Q: What does DFT-PBE give for RuNi2Cd [Fm-3m]?
A: The average volume per atom is 14 Å^3/atom.

Experiment gives PbSnO3 (Fd-3m) at ambient pressure a volume of 15.39 Å³/atom (diffraction).
Q: What does DFT-PBEsol give for cubic perovskite lead metastannate [Pm-3m] (at 8 GPa)?
A: The average volume per atom is 13 Å^3/atom.